At the PBEsol level, alpha-Ge$_{3}$N$_{4}$ shows a lattice constant a of 8.230 Å, a lattice constant c of 5.951 Å, a density of 5.212 g/cm³, a mean distance to the nearest neighbour of 1.836 Å, a shortest distance from N to its first shell of neighbours of 1.829 Å and a longest distance from N to its first shell of neighbours of 1.852 Å. In experiments on it, a = 8.202, c = 5.941 Å (powder) and the density is 5.25 g/cm³ (α).

At the PBE level, MgCdZn2O4 (R3m) (-1.5% biaxial strain in the (0001) plane) shows a lattice constant a of 3.289 Å, a lattice constant c of 33.68 Å, a density of 5.233 g/cm³, a mean distance to the nearest neighbour of 2.007 Å, a shortest distance from Mg to its first shell of neighbours of 1.960 Å and a longest distance from Mg to its first shell of neighbours of 2.003 Å.

At the PBEsol level, Cs$_{2}$GeCl$_{3}$I$_{3}$ (R3m) (uniaxial strain ε = +1.5% along [0001]) shows a lattice constant a of 7.811 Å, a lattice constant c of 18.89 Å, a density of 4.121 g/cm³, a mean distance to the nearest neighbour of 2.786 Å, a shortest distance from Ge to its first shell of neighbours of 2.312 Å and a longest distance from Ge to its first shell of neighbours of 2.312 Å.

At the PBE level, WMo$_{3}$N$_{2}$ (Imm2) (-0.8% (100) biaxial strain) shows a lattice constant a of 4.232 Å, a lattice constant b of 4.207 Å, a lattice constant c of 8.170 Å, a density of 11.41 g/cm³, a mean distance to the nearest neighbour of 2.106 Å and a shortest distance from N to its first shell of neighbours of 2.099 Å.

At the PBEsol level, In$_{2}$Al$_{2}$AsSb$_{3}$ (Pmm2) (-1.6% (100) biaxial strain) shows a lattice constant a of 4.457 Å, a lattice constant b of 4.355 Å, a lattice constant c of 12.17 Å, a density of 5.089 g/cm³, a mean distance to the nearest neighbour of 2.633 Å and a shortest distance from In to its first shell of neighbours of 2.644 Å.

At the PBE level, HfCrCSi (R3m) (at 6 GPa) shows a lattice constant a of 3.087 Å, a density of 8.770 g/cm³, a mean distance to the nearest neighbour of 2.184 Å and a mean distance from the Hf site to its 3 nearest neighbours of 2.220 Å.

According to r²SCAN, TiMoN (I$\bar{4}$m2) (-1.6% (001) biaxial strain) has a lattice constant a of 4.178 Å, a lattice constant c of 8.071 Å, a density of 7.442 g/cm³, a mean distance to the nearest neighbour of 2.091 Å, a shortest distance from Mo to its first shell of neighbours of 2.091 Å and a longest distance from Mo to its first shell of neighbours of 2.112 Å.

At the PBEsol level, anatase HfO2 (I41/amd) (remark: doubtful) shows a lattice constant a of 3.967 Å.